The (10-10) surface of hcp Ru [P63/mmc] (9.4 Å film) was studied in DFT (PBEsol), where its electronic density of states near the Fermi level (within about 0.2 eV) equals 1.379 states/eV per atom.
Within DFT (PBE), a neutral In-on-Ga antisite defect in ScIn2GaO6 [R3] (40-atom cell) is found to have a calculated largest E_g near the Fermi energy of 2.512 eV and a calculated highest occupied to lowest unoccupied eigenvalue gap of 2.512 eV.
A neutral S interstitial in 3R-WS2 [R3m] (36-atom cell) was studied in PBE+D3(BJ), where its calculated largest E_g near the Fermi energy equals 0.794 eV and its calculated highest occupied to lowest unoccupied eigenvalue gap equals 0.794 eV. Experimentally, undoped WS2 (3R, R3m) has an optical gap of 2.07 eV.
Within DFT (LDA), the (100) surface plane of ZrTiSi2 [Pmn21] (5.6 Å film) (remark: doubtful: it includes the strain energy of another functional's geometry) is found to have a surface formation energy of 2.17 J m⁻².
A Bi-on-Se substitution (site 4 of 4) in MnZn5Se6 [Pmm2] (1 in 12) was studied in DFT (PBE), where its net spin magnetic moment per cell equals 9 μ_B and its largest single-site spin moment (m_max) equals 3.910 μ_B.
TiGe2O6 [C222] was studied in rSCAN (remark: doubtful: it includes the strain energy of another functional's geometry), where its ΔH_f equals -2.18 eV/atom.
Within DFT (PBEsol), Cu3TaTe3Se [R3m] is found to have a volumetric mass density of 7.080 g cm⁻³, an average nearest-neighbor distance of 2.490 Å, a cell length a of 8.149 Å, a length of lattice vector c of 10.20 Å, an average distance d_avg from Te to the 4 nearest atoms of 2.596 Å and an average distance d_avg from Se to the 4 nearest atoms of 2.439 Å.
Within DFT (PBE), Ge2Sc3SbSe4Te4 [C222] is found to have an average distance d_avg from Sb to the 6 nearest atoms of 2.966 Å.
Within DFT (PBE), the (110) surface of YSc4N5 [I4/m] (15.3 Å film) is found to have an E_vac − E_CBM of 3.57 eV.
The (100) surface plane of InGa2As3 [Imm2] (8.1 Å film) was studied in PBE0@PBE, where its calculated minimum direct band gap equals 2.459 eV.
Within rev-vdW-DF2, a neutral missing Zr atom in ZrTa4C5 [R-3m] (40-atom cell) is found to have an electronic density of states near the Fermi level (within about 0.4 eV) of 0.280 states/eV per atom.
Within DFT (PBE), Mg5HgSTe2Se3 [Cm] (remark: doubtful: it includes the strain energy of another functional's geometry) is found to have an enthalpy of mixing ΔH_mix from the Cm end members Mg5HgSTe5 and Mg5HgSSe5 of 21.13 meV/atom.
The (100) surface plane of Co2GeSi [P21] (8.9 Å film) was studied in optB88-vdW, where its electron work function equals 4.73 eV.
Within DFT (PBEsol), the (111) surface of Co3Cu [Pm-3m] (8.2 Å film) (remark: doubtful: it includes the strain energy of another functional's geometry) is found to have a surface formation energy of 2.17 J m⁻².
The (010) surface plane of ZrTiSi4 [Amm2] (7.2 Å film) was studied in DFT (PBEsol), where its electronic density of states near the Fermi level (within about 0.2 eV) equals 0.652 states/eV per atom.
Within DFT (PBE), a (001) surface slab of WSi2 (about 8 Å thick) is found to have an electronic density of states near the Fermi level (within about 0.2 eV) of 0.620 states/eV per atom.
Within DFT (LDA), Cd3HgSe2Te2 [Pmm2] (under -1% of biaxial strain in the (001) plane ({001} on the underlying tetragonal axes)) is found to have a cell length a of 4.380 Å, a length of lattice vector b of 4.383 Å and a length of lattice vector c of 12.56 Å.
A Ge-on-Ga substitution in GaP (25% Ge) was studied in DFT (r2SCAN), where its cell length a equals 5.488 Å, its average of the 4 shortest interatomic distances from the doping site equals 2.415 Å and its atomic volume change ΔΩ/Ω_0 equals 2.019 %.
Within DFT (LDA), a (010) surface slab of Ta2AsP (about 8 Å thick ({100} on the underlying tetragonal axes)) is found to have a cell length a of 3.328 Å, a length of lattice vector b of 11.37 Å, an average nearest-neighbor distance of 2.493 Å and a thickness excluding van der Waals radii of 6.974 Å.
Within DFT (PBEsol), a (111) surface slab of Cu (about 10 Å thick, with In for the outermost Cu) is found to have an electronic density of states near the Fermi level (within about 0.2 eV) of 0.293 states/eV per atom.
A N-on-O substitution (6-fold site) in Sr2HfTiO6 [I4/m] (16.7% N) was studied in rSCAN, where its net spin magnetic moment per cell equals 1 μ_B and its largest single-site spin moment (m_max) equals 0.288 μ_B.
The (11-20) surface plane of Zn2SeTe [P3m1] (4.2 Å film) was studied in DFT (r2SCAN), where its calculated band gap E_g equals 3.20 eV. When bulk ZnSe0.5Te0.5 (alloy, F-43m) is measured, the band gap is 2.12 eV.
Within PBE+D3, a two-dimensional crystal of BiSbSeTe2 [R3m] (3 layers) is found to have a calculated minimum direct band gap of 0.342 eV.
Within RPBE, a two-dimensional crystal of FeSe [P4/nmm] (2 layers) (remark: doubtful) is found to have an electron work function of 4.25 eV. In experiments on FeSe (P4/nmm), the work function is 5.05 eV (on the (001) face, by laser photoemission, on a cleaved crystal).